DFT results

| Compound | Space group | Theory | Result | observed |
|---|---|---|---|---|
| orthorhombic LiCsO | Cmce | r2SCAN+rVV10 | atomic volume 19.3 Å^3/atom | - |
| monoclinic RhLa2Si2 | C2/m | r2SCAN | unscreened plasma energy of the conduction electrons 2.58 eV; smallest principal Drude plasma energy ħω_p 1.93 eV; lowest plasmon energy 13.55 eV; solar absorptance α_s (opaque) 49 %; daylight transmittance of a 10 nm film 32 %; energy width ΔE of the hyperbolic window 0.00 eV | - |
| monoclinic CuRhY2 | P2_1/m | r2SCAN | Y 4d projected DOS at the Fermi level (states/eV per Y atom) 0.96; Rh 4d projected DOS at the Fermi level (states/eV per Rh atom) 0.31; Cu 3d projected DOS at the Fermi level (states/eV per Cu atom) 0.076 | - |
| monoclinic Tc2Ho5O12 | C2/m | r2SCAN | total magnetization excluding 4f moments 0.00 μB per formula unit | - |
| monoclinic Mg2AsPO7 | Cm | r2SCAN with spin–orbit coupling | VB spin splitting 0.00 meV; spin splitting of the conduction band 0.00 meV | - |
| triclinic C24H28N4O14 | P1 | r2SCAN+rVV10 | electron effective mass along a 2.3 m0 | - |
| monoclinic Mg3LaGe2 | C2/m | r2SCAN | elastic constant C11 82.3 GPa; elastic constant C12 42.9 GPa; elastic constant C13 40.1 GPa; elastic constant C22 114 GPa; elastic constant C23 32.4 GPa; elastic constant C33 99.7 GPa | - |
| hexagonal In3Ir2Ti3 | P-62m | r2SCAN | average Bader charge of Ti 1.42 e; average Bader charge of Ir -1.81 e; average Bader charge of In -0.21 e | - |
| tetragonal Au2CaSr | P4/mmm | r2SCAN | DOS at E_F with SOC 0.71 per eV per atom | - |
| trigonal InRuKH6 | P312 | r2SCAN | ΔE_hull 0.0 meV per atom; cohesive energy 2.80 eV/atom; calculated density 3.72 g cm⁻³ | - |
| tetragonal MnMoNb4 | P4/mmm | r2SCAN | average Bader charge of Nb 0.33 e; average Bader charge of Mo -0.61 e; average Bader charge of Mn -0.72 e | - |
| triclinic RaPuO4(OH)·H2O | P-1 | r2SCAN+U | average Bader volume of Ra 27.9 Å3; average Bader volume of Pu 13.6 Å3; average Bader volume of O 16.5 Å3; average Bader volume of H 2.2 Å3 | - |
| orthorhombic AlHSe | Pnnm | r2SCAN+rVV10 | average Bader volume of Al 6.3 Å3; average Bader volume of H 13.3 Å3; average Bader volume of Se 36.8 Å3 | - |
| orthorhombic VCuCs2S4 | Fddd | r2SCAN+rVV10 | dE_g/dP 7.2 meV/GPa; calculated derivative of the band gap with respect to ln V -0.16 eV; calculated change in the smallest direct energy gap per unit volumetric strain -0.25 eV; bulk modulus under hydrostatic loading 21.6 GPa | - |
| rhombohedral VTl2KCl6 | R-3 | r2SCAN+U+rVV10 | magnetic moment 0.20 μ_B/atom | - |
| monoclinic NpAg2I8 | C2/m | r2SCAN+rVV10 | formation energy from the elements -0.58 eV/atom | - |
| Ga2V3O8 | C2/c | r2SCAN+U | depth of the opposite-spin VBM below the overall VBM 0.09 eV; absolute difference between majority- and minority-spin CBM energies 0.75 eV | - |
| tetragonal Tl3Na2I3Br2 | I4/mmm | r2SCAN+rVV10 | CBM effective mass 0.44 m0 | - |
| monoclinic In5Au2La4 | P2/m | r2SCAN | energy width ΔE of the hyperbolic window 0.00 eV; ⟨ε_2^inter⟩ (800–2500 nm) 39 | - |
| α″-cadmium arsenide | P4_2/nmc | r2SCAN+rVV10 | atomic volume 25.6 Å^3/atom | Cd3As2 (I41/acd): volume = 25.36 Å³/atom (100 K, diffraction) |
| cubic Hg3OCl4 | P2_13 | r2SCAN | energy separation between the two highest valence bands 0.00 eV | - |
| orthorhombic AuPd2La2 | Cmmm | r2SCAN | energy width ΔE of the hyperbolic window 0.00 eV; ⟨ε_2^inter⟩ (800–2500 nm) 26 | - |
| monoclinic CrV4Ti | P2_1/m | r2SCAN | electronic DOS at the Fermi energy 0.78 per eV per atom | - |
| tetragonal ZnMoZr6 | I4/mmm | r2SCAN | calculated electronic band gap 0.00 eV | - |